Q: What does DFT-PBEsol give for 15R-zinc sulphide (pressurized to 9 GPa)?
A: The (V − V0)/V0 is -8.874 %.

Q: What does PET-MAD-S 1.6 (machine-learned potential) give for GaAlNBi (#25)?
A: The modulus of rigidity (Hill average) is 28.06 GPa, the polycrystalline Young's modulus (Hill) is 74.62 GPa, the Hill-averaged Poisson ratio is 0.330, the polycrystalline longitudinal elastic wave velocity vl is 4.016 km s⁻¹, the S-wave velocity of the polycrystalline material is 2.024 km s⁻¹ and the Debye temperature from elastic constants is 251.6 K.

Task: estimate the PBE+D3(BJ) result for tellurium-I (uniaxially strained by +2% along [1-100]).
Answer: V/N 32.2 Å^3/atom
In experiments on unstrained Te (P3121), the volume is 34.00 Å³/atom (diffraction).

Q: What does DFT-PBE give for TaNbLi2O6 (#148) (0% unlike-species pairs, R-3 ordering)?
A: The V/N is 11.5 Å^3/atom.

Task: estimate the DFT-PBE result for VWNbSi6 (#107).
Answer: E_f -0.41 eV per atom

Task: estimate the r²SCAN+D3(BJ) result for wurtzite InAs (P63mc).
Answer: V/N 28.1 Å^3/atom
Measurements on InAs (F-43m) find a volume of 27.79 Å³/atom (diffraction).

Task: estimate the HSE06@PBE result for tetragonal ZrOS (P4/nmm) (+1.5% biaxial strain in the (001) plane, other dimensions held).
Answer: computed smallest direct gap 2.017 eV

Task: estimate the PET-OMat-S (machine-learned potential) result for ZrVSiGe (Pmm2).
Answer: E_f -0.35 eV per atom

Q: What does rigid-ion Morse (force field) give for SiGeO4 (#65) (remark: without LO-TO splitting)?
A: The highest-frequency Γ mode without LO–TO splitting is 1003 cm⁻¹.

Task: estimate the MACE-MPA-0 (machine-learned potential) result for β-tin Si (I41/amd).
Answer: modulus of rigidity (Hill average) 45.42 GPa, polycrystalline Young's modulus (Hill) 118.4 GPa, energy relative to the diamond cubic phase 283.5 meV/atom, Hill-averaged Poisson ratio 0.303, polycrystalline longitudinal elastic wave velocity vl 7.236 km s⁻¹ and S-wave velocity of the polycrystalline material 3.845 km s⁻¹
Experimentally, Si (Fd-3m) has a shear modulus of 66.6 GPa (isotropic aggregate from single-crystal elastic data), a longitudinal speed of sound of 9.04 km/s and a transverse speed of sound of 5.35 km/s (298 K, isotropic average from elastic moduli). Experimentally, Si (diamond cubic, Fd-3m) has a Poisson's ratio of 0.28 (300 K, (100) orientation). Experimentally, Si (phase not stated) has a Young's modulus of 160 GPa (membrane material).

Q: What does DFT-PBEsol give for AlCuPtRh (#216) (pressurized to 3 GPa)?
A: The V/N is 13.6 Å^3/atom.

Task: estimate the DFT-PBEsol result for Co2MoTa (#65).
Answer: V/N 13.0 Å^3/atom

Q: What does r²SCAN+D3(BJ)-ATM give for fluorite thoria (under biaxial strain of +2% in the (001) plane)?
A: The V/N is 15.0 Å^3/atom.
In the lab, unstrained ThO2 (Fm-3m) shows a volume of 14.63 Å³/atom (diffraction).

Task: estimate the HSE06@PBE result for AlGaIn2O6 (#146).
Answer: computed energy band gap 3.78 eV

Task: estimate the HSEsol result for Y2GaInN4 (I-4m2).
Answer: computed energy band gap 2.34 eV

Task: estimate the MACE-MPA-0 (machine-learned potential) result for Al2GaIn3Sb6 (#115) (under biaxial strain of -2% in the (001) plane).
Answer: lowest zone-center optical phonon frequency (negative if imaginary) 33.44 cm⁻¹